Simulation summary

crystal	symmetry	case	method	remark	result	experiment
altaite (lead monotelluride)	-	-	PET-OMAD-S (machine-learned potential)	-	volume 33.4 Å³ per atom	volume = 33.36 Å³/atom (120 K, diffraction)
MoRuTaW	F-43m, no. 216	neutral Ta vacancy (V_Ta), 32-atom host supercell, chemical potentials taken from the elemental phases	GGA-PBEsol	doubtful	formation energy 1.99 eV	-
zircon-type yttrium vanadate	-	substitutional Cd on the Y site (Cd_Y), 25% Cd doping	BLYP+U	doubtful	net spin moment of the cell 0.000 μB; largest spin moment on one atom 0.001 μB	-
CoGeNiSi	-	(001) film, approximately 9 Å thick, indexed in the unit cell of the ordered structure	GGA-PBE	-	work function 4.46 eV	-
W2Re	Fmmm	(001) surface, 6.6 Å film	GGA-PBE	-	work function 5.00 eV	-
rocksalt common salt	Fm-3m, no. 225	-	PET-MAD-S 1.6 (machine-learned potential)	-	formation energy -2.11 eV per atom	formation enthalpy = -411 kJ/mol (298 K, bomb calorimetry)
3R-tantalum disulphide	-	-	PET-MAD-S 1.6 (machine-learned potential)	doubtful: it includes the strain energy of another functional's geometry	formation energy -1.22 eV per atom	TaS2 (phase not stated): formation enthalpy = -84.6 kcal/mol (298 K)
FNSrZn	P4/nmm, no. 129	-	GGA-PBE	-	theoretical smallest direct gap 1.435 eV	-
aluminium antimonide (AlSb)	-	(100) film, thickness of about 14 Å, with substitution of the outermost Sb by P	GGA-PBE	doubtful	density of states within about 0.2 eV of the Fermi level 0.548 states/eV per atom	-
Cd6S2SeTe3	Cm, no. 8	-	GGA-PBEsol	-	formation energy -0.46 eV per atom	-
rock-salt LiCl	Fm-3m	(110) surface, 7.2 Å film	PBE+D3	-	ionization potential 6.90 eV	-
gamma-indium(II) selenide	-	sheet, 3 layers thick	PBE0@PBE	-	electron affinity 4.22 eV	InSe (layered, R3m): electron affinity = 4.45 eV (few layers)
magnesium germanium nitride (MgGeN2)	P3m1, no. 156	(11-20) face, 9.6 Å thick	PBE+D3	doubtful: it includes the strain energy of another functional's geometry	surface energy 1.38 J/m²	-
Hg2MgSeTe2	I-4m2	(100) surface, 6.9 Å film	HSE	-	theoretical smallest direct gap 1.522 eV	-
Co2NiSi6	P-3m1, no. 164	-	LDA	-	formation energy -0.60 eV per atom	-
dimanganese phosphide (Mn2P)	P-62m, no. 189	(10-10) face, 5.2 Å thick	GGA-PBEsol	-	mean distance to the nearest neighbour 2.268 Å; distance between the film's outermost nuclei 3.809 Å; shortest distance between two atoms 2.236 Å	-